Computed values

r²SCAN+rVV10 predicts that K2CaSc2S5 (potassium calcium scandium sulfide) in Cm has a volumetric mass density of 2.73 g/cm^3 and an E_coh of 4.85 eV per atom.
r²SCANh gives KCaSb (potassium calcium antimonide) in F-43m a calculated min. direct gap of 2.41 eV and a volumetric mass density of 2.85 g/cm^3.
DFT-r2SCAN predicts that BaIrGe2As in I4mm has a net magnetic moment μ of 0.00 μB/atom.
r²SCAN+rVV10 gives CsKGeI6 in I-4 a net magnetic moment μ of 0.00 μB/atom.
DFT-HSE06 gives Ba4TiGe3O12 in P1 a calculated bandgap energy of 5.57 eV.
DFT-PBE predicts that Cr2AlC MAX phase in P63/mmc has a formation energy of -0.18 eV per atom.
r²SCAN+rVV10 predicts that Cu2GeSe2S in Imm2 has a volumetric mass density of 5.35 g/cm^3, an E_hull (compound itself excluded from the hull) of 32 meV per atom, an E_coh of 3.77 eV per atom and a DOS(EF) of 0.15 per eV per atom.
DFT-PBE gives D03-ordered Fe3Al a net magnetic moment μ of 1.49 μB/atom. Experimentally, Fe3Al (Fm-3m) has a saturation moment per atom of 1.3 μB.
DFT-HSE06 gives ZrSnSe3 (zirconium tin selenide) in P3m1 a calculated bandgap energy of 0.14 eV. Experiment gives ZrSnSe3 (orthorhombic needle-like phase, Pnma) a band gap of 1.0 eV (single crystal, 300 K, spectroscopic ellipsometry).
r²SCAN+rVV10 gives Mn4F15 (manganese fluoride) in C2 a calculated bandgap energy of 0.10 eV.
PET-OMat, harmonic, on a structure that the potential relaxed and DFT didn't gives Ba3Er4O9 in R3 a lowest zone-center optical phonon frequency (MLIP, imaginary shown as negative) of 22 1/cm, a MLIP highest zone-center phonon frequency without the non-analytical correction of 651 1/cm, a lowest phonon frequency at cell-doubling wavevectors from a machine-learning potential (negative if imaginary) of -6 1/cm and a phonon ω_max (MLIP) of 652 1/cm.
DFT-r2SCAN gives the Sc-Co-Be compound ScCoBe4 in Cmmm a shear modulus G of 84 GPa and a Young's modulus of elasticity of 205 GPa.
DFT-PBE gives the Ca-La-Mg-Al compound CaLa2MgAl2 in P-3m1 a net magnetic moment μ of 0.00 μB/atom.
r²SCAN+U+V predicts that RbCu2F5 (rubidium copper fluoride) in C2/c (element: Cu) has an average linear-response Hubbard U (r2SCAN) of 6.77 eV and a mean extended Hubbard parameter V for metal–ligand pairs (r2SCAN, linear response) of 1.12 eV.
DFT-PBEsol gives Chevrel-phase Mo3Se4 a net magnetic moment μ of 0.00 μB/atom.
DFT-r2SCAN gives LiFe3N (lithium iron nitride) in P4/mmm a maximum local moment m_max of 2.66 μB, a net magnetization of 1.65 T, an absolute DOS spin polarization at EF of 81 % and a lowest energy among non-FM spin configurations, referenced to FM of 32.3 meV per magnetic atom.